## BaSrTi$_2$O$_6$ in Imm2, orthorhombic
DFT-PBE results
mean Sr–neighbor distance (12 nearest neighbors): 2.842 Å

## ZrTiSi$_4$ in F222, orthorhombic, neutral silicon-site vacancy (next to 9 Si, 2 Ti and 3 Zr), 36-atom supercell, referenced to the pure elements
PET-OMat-S (machine-learned potential) results
formation energy: 2.12 eV

## SiGe in P-6m2, hexagonal
HSE03 results
calculated widest DOS gap near the Fermi level E$_F$: 0.578 eV
calculated HOMO-LUMO gap: 0.578 eV
expt.: Si0.5Ge0.5 (alloy, amorphous): optical gap 1.45 eV (film, hydrogenated a-Si,Ge:H, about 50 at.% Ge, glow discharge, Tauc plot)

## GaAlPSb in R3m, rhombohedral, (11-20)-oriented surface, 6.2 Å slab
DFT-PBEsol results
workfunction: 5.03 eV

## CdZnSe$_2$ in Cm, monoclinic, (0 1 0)-oriented surface, 8.3 Å slab
DFT-HSE06 results
calculated smallest valence-to-conduction band gap at the same k-point: 2.768 eV
expt.: bulk CdZnSe2 (alloy, F-43m): band gap 2.1 eV (experimental value quoted from Adachi's 2009 compilation)

## MgZn$_4$O$_5$ in R3m, rhombohedral, neutral zinc-site vacancy (site 4 of 4), 30-atom supercell
DFT-PBE results
average outward displacement of the defect's nearest neighbors: 0.249 Å
max. displacement of host atoms: 0.271 Å

## SrMg$_2$Sb$_2$ in P-3m1, trigonal, aluminum atom occupying a magnesium lattice site, 1/12 substitution
PET-OMat-S (machine-learned potential) results
substitution energy E$_{sub}$: 1.14 eV

## ZrO2, (100) film, about 8 Å thick, with S for the outermost O
PBE0@PBE results
ionization potential (IP): 7.54 eV

## Cd$_2$ZnSe$_3$ in I-4m2, tetragonal
Stillinger-Weber (force field) results
volume: 25.9 Å³ per atom

## HgZnS$_2$ in P3m1, trigonal, phosphorus atom occupying a sulfur lattice site (site 1 of 6), 1/18 substitution
DFT-r2SCAN results
substitution energy E$_{sub}$: 1.65 eV

## InSc3O6 in R3
DFT-PBEsol results
crystallographic density D$_x$: 4.854 g cm⁻³
mean NN distance: 2.063 Å
a: 5.355 Å
unit-cell parameter c: 14.29 Å
mean Sc–neighbor distance (6 nearest neighbors): 2.121 Å

## Cs2Ca2BrCl5 in I4/mmm
PET-OMat-S+D3(BJ) (machine-learned potential) results
G$_H$: 13.76 GPa
Hill Young's modulus E$_H$: 34.97 GPa
ω$_{max}$(Γ) of the simulation cell: 263.5 1/cm
Poisson's ratio (Voigt–Reuss–Hill average): 0.271
longitudinal acoustic velocity (polycrystalline average): 3.757 km s⁻¹
v$_t$ (polycrystal): 2.107 km s⁻¹

## proustite (Ag$_3$AsS$_3$), neutral silver-site vacancy, 28-atom supercell, referenced to the pure elements
DFT-PBEsol results
formation energy: 0.22 eV

## Ga$_2$NAs in P3m1, trigonal
DFT-PBEsol results
average DOS within approximately ±0.4 eV of the Fermi level: 0.139 states/eV per atom

## Co$_4$Cu in Immm, orthorhombic, (0 0 1)-oriented surface, 6.1 Å slab
DFT (LDA) results
surface energy: 3.17 J/m2

## YSb, thin (001)-oriented layer, roughly 9 angstroms thick
DFT-PBE results
calculated band gap E$_g$: 0.00 eV

## SbOBr in P4/nmm, tetragonal
PET-OMAD-S+D3(BJ) (machine-learned potential) results
volume: 18.5 Å³ per atom

## PdCrSb$_2$, thin (10-10)-oriented layer, around 7 angstroms thick, outermost antimony swapped out for phosphorus
DFT-PBE results
workfunction: 4.84 eV

## Au$_2$CuSn in P4mm, tetragonal, (1 1 0)-oriented surface, 10.1 Å slab
DFT-PBEsol results
workfunction: 4.75 eV

## In$_2$TeS in Pmn2$_1$, orthorhombic
PW91 results
hole effective mass (harmonic mean over directions): 0.436 m0

## wurtzite GaN, neutral native nitrogen interstitial, 36-atom supercell
DFT-PBEsol results
max. displacement of host atoms: 0.762 Å

## AuSn in Cmcm, neutral Au-on-Sn antisite, under -1.5% of biaxial strain in the (11-20) plane, 32-atom cell
DFT-PBEsol results
average DOS within approximately ±0.4 eV of the Fermi level: 0.363 states/eV per atom

## YPd2Sb2 in P4/nmm, (100) surface, 6.7 Å film
DFT-PBE results
surface energy: 0.70 J/m2

## ZrTiO$_4$ in Pmma, orthorhombic, (1 0 0)-oriented surface, 5.8 Å slab
DFT-PBE results
remark: doubtful: it includes the strain energy of another functional's geometry
surface energy: 0.71 J/m2

## ZrMoCS in P-6m2, hexagonal
DFT-PBE results
average DOS within approximately ±0.4 eV of the Fermi level: 0.508 states/eV per atom

## InGaAl2N4 in P-42m, under +1% of biaxial strain in the (001) plane
DFT-PBE results
calculated widest DOS gap near the Fermi level E$_F$: 1.913 eV
calculated HOMO-LUMO gap: 1.913 eV

## Mg4Zn2CdO7 in C2/m
DFT-r2SCAN results
hole effective mass (harmonic mean over directions): 1.244 m0
E$_{mix}$ (ref. Mg$_4$Zn$_3$O$_7$ and Mg$_4$Cd$_3$O$_7$, both C2/m): 20.41 meV per atom

## Sb$_2$AsPF in C2/m, monoclinic
PET-MAD-S 1.6 (machine-learned potential) results
formation energy per atom: -0.52 eV atom⁻¹

## AgAlSSe in Cc, monoclinic
DFT (LDA) results
electron band mass: 0.18 m0

## Ga$_6$P$_3$Sb$_2$As in C2, monoclinic, (1 0 0)-oriented surface, 6.1 Å slab
DFT-r2SCAN results
surface energy: 0.67 J/m2

## Zr$_2$CN in R-3m, rhombohedral, (10-10)-oriented surface, 4.7 Å slab
SevenNet-0 (machine-learned potential) results
surface energy: 2.60 J/m2

## CuVSSe in Pmm2, orthorhombic
DFT-PBEsol results
a: 3.856 Å
cell parameter along the b axis: 3.862 Å
unit-cell parameter c: 5.249 Å